Calculated properties

We ran HSE06+D3(BJ) on YAlSe3 (space group P3m1) and found that its calculated lowest direct bandgap is 1.822 eV.
When BeCu$_2$SiS$_4$ (space group I$\bar{4}$2m, no. 121) is calculated with mBJ, the calculated lowest direct bandgap is 2.132 eV.
When ScAuGe (space group F$\bar{4}$3m, no. 216) (-1.6% uniaxial strain along [111]) is calculated with EV93, the calculated lowest direct bandgap is 0.975 eV.
When ordered Mg$_{0.5}$Zn$_{0.5}$Se (space group R3m, no. 160) (at 1.5 GPa) is calculated with HSE06, the calculated lowest direct bandgap is 2.860 eV.
When ZnCd$_3$STe$_3$ (space group P3m1, no. 156) is calculated with PBEsol (remark: doubtful: the gap is so narrow that the bands may be crossed or inverted), the calculated lowest direct bandgap is 0.019 eV.
We ran HSE06 on BaPtF$_6$ (space group R$\bar{3}$m, no. 166) and found that its calculated lowest direct bandgap is 4.821 eV.
We ran PBE0 on Cd$_2$Mg$_4$S$_5$Se (space group R3m, no. 160) and found that its calculated lowest direct bandgap is 3.629 eV, its Hill-averaged shear modulus G$_H$ is 19.43 GPa, its polycrystalline Young's modulus (Hill) is 52.40 GPa, its elastic tensor component C$_{11}$ is 86.34 GPa, its elastic tensor component C$_{12}$ is 48.07 GPa and its elastic tensor component C$_{13}$ is 39.60 GPa.
We ran B3PW91 on Sc3In2N5 (space group I4/mmm) and found that its calculated lowest direct bandgap is 2.051 eV.
When Ba$_3$PbZr$_2$O$_9$ (space group P$\bar{3}$m1, no. 164) is calculated with revPBE0, the calculated lowest direct bandgap is 5.617 eV.
When BeAg2TiSe4 (space group I-4) is calculated with HISS+SOC, the calculated lowest direct bandgap is 2.724 eV and the direction-averaged hole mass m$_h$ (harmonic mean) is 1.183 m0.
When Sn$_2$F$_3$I (space group Cmcm, no. 63) is calculated with DD-PBE0, the calculated lowest direct bandgap is 3.944 eV.
We ran PBEsol on Ga$_3$PAs$_2$ (space group P3m1, no. 156) (+1.5% uniaxial strain along [0001]) and found that its calculated lowest direct bandgap is 0.638 eV.
When Mg$_2$ZnBN$_3$ (space group P6$_3$/mmc, no. 194) is calculated with r2SCAN, the calculated lowest direct bandgap is 1.252 eV.
We ran HISS on Al$_2$S$_2$Se (space group Imm2, no. 44) and found that its calculated lowest direct bandgap is 2.492 eV.
We ran HSE06 on AlAsO4 (space group P3121) (-0.75% biaxial strain in the (0001) plane) and found that its calculated lowest direct bandgap is 6.386 eV.
As measured, CsYCdSe3 (Cmcm) has an optical gap of 2.54 eV (for light along the 11.1 Å axis, at an unstated temperature, by optical absorption, on a single crystal). We ran LDA on CsYCdSe$_3$ (space group Cmcm, no. 63) and found that its calculated lowest direct bandgap is 1.900 eV.